DFT-r2SCAN gives SnSr<sub>2</sub>O<sub>4</sub> (No. 64) a volume of 15 Å^3/atom.

DFT-r2SCAN predicts that the (010) surface of Hf3C2O (Immm) has an E<sub>vac</sub> − E<sub>F</sub> of 2.5 eV.

r2SCAN, for the best-conducting or the mean polarisation gives Ir<sub>2</sub>NiYSi<sub>2</sub> (No. 74) (remark: above a zero of ε1 at 0.42 eV that is too damped to count) a lowest plasmon energy for the electric field along the most conductive direction or averaged over directions of 19.64 eV.

r2SCAN+rVV10 gives Al<sub>4</sub>Zr<sub>5</sub> (No. 193) a formation energy of -0.5 eV per atom. As measured, it has a formation enthalpy of -468 kJ/mol, or -0.5389 eV/atom (Knudsen effusion).